DFT results

Calculations on a 2D form of ZrSe2 (+2.4% uniaxial strain along a shortest lattice vector) with DFT (PBEsol) yield an ionisation energy of 5.5 eV.
Calculations on TiO2 [P3221] with r2SCANh yield a theoretical band gap of 4.8 eV. In experiments on TiO2 (anatase, I41/amd), the band gap is 3.2 eV (bulk value).
With WC, we obtain for B1 ScSe (+2.4% uniaxial strain along [111], other dimensions held) (remark: without LO-TO splitting) a top zone-centre optical mode of 232 cm-1.
Calculations on HfPd5 [F-43m] with r2SCAN meta-GGA yield a density of states within about 0.2 eV of the Fermi energy of 0.669 states/eV per atom.
With SevenNet-0 (machine-learned potential), we obtain for CrFePtNi [Pmm2] a ΔH_f of -0.1 eV/atom.
With PBE+U, we obtain for Ca2MnSi2O7 [P-421m] a unit-cell parameter a of 8.016 angstrom and a lattice parameter c of 5.119 angstrom.
With r2SCAN meta-GGA, we obtain for perovskite KMgF3 [Pm-3m] (remark: without LO-TO splitting) a top zone-centre optical mode of 475 cm-1. Measurements on it find a highest zone-centre phonon of 456.7 cm⁻¹ (single crystal, infrared reflectivity at room temperature).
Calculations on Mg3P2 [P-3m1] with DFT (PBEsol) yield a m_e* of 0.33 m₀.
With HSE06 hybrid DFT, we obtain for YSc6InN8 [Cmmm] (+4.5% biaxial strain in the (001) plane) a theoretical band gap of 1.3 eV.
Calculations on Y3AlO6 [R3] with HSE06@PBE yield a theoretical band gap of 6.4 eV.
With SevenNet-l3i5 (machine-learned potential), we obtain for Na2KS3 [Amm2] a ΔH_f of -0.9 eV/atom.
With PET-OMat-S (machine-learned potential), we obtain for MnFe2Ir4Ni5 [Pmmm] a VRH shear modulus G of 109.1 GPa, an E_Hill of 273.0 GPa, a Hill-averaged Poisson ratio of 0.251, a polycrystalline longitudinal elastic wave velocity v_l of 4.896 km s⁻¹, a v_t (polycrystal) of 2.823 km s⁻¹ and a θ_D from the mean sound velocity of 403.0 K.